DFT results

SnGe2Se3 (space group Cm)
functional: PBE
V/N: 25.1 Å³/atom

Ag2SeP (space group R-3m, #166)
functional: PBEsol
V/N: 18.3 Å³/atom

CoFe (space group Pm-3m), +3% uniaxial strain along [111]
functional: PBEsol
V/N: 11.1 Å³/atom
lab value: unstrained CoFe (Pm-3m): volume 11.66 Å³/atom (diffraction)

Ti2SrPbO6 (space group Pmm2, #25)
functional: PBE
V/N: 13.9 Å³/atom

Ti3NbSi4 (space group Pmmm, #47), +0.75% biaxial strain in the (100) plane
functional: PET-MAD-S 1.6 (machine-learned potential)
V/N: 14.9 Å³/atom

Cu3CdO4 (space group Pm, #6)
functional: PBEsol
V/N: 11.9 Å³/atom

B2 AlRu (space group Pm-3m), -1% uniaxial strain along [111]
functional: LDA
V/N: 12.8 Å³/atom
lab value: unstrained AlRu (Pm-3m): volume 13.39 Å³/atom (diffraction)

alpha-quartz silica
functional: rigid-ion Morse (force field)
V/N: 12.7 Å³/atom
lab value: volume 12.57 Å³/atom (diffraction)

AgNb (space group Cmmm, #65)
functional: PBEsol
V/N: 16.9 Å³/atom

AlGa3N4 (space group Cm, #8)
functional: GFN1-xTB (tight binding)
V/N: 12.8 Å³/atom

zirconium disulfide (space group Fm-3m, #225)
functional: MACE-MPA-0 (machine-learned potential)
V/N: 20.5 Å³/atom

L12 Au3Pt (space group Pm-3m, #221), +1% uniaxial strain along [111]
functional: MACE-MPA-0 (machine-learned potential)
V/N: 17.5 Å³/atom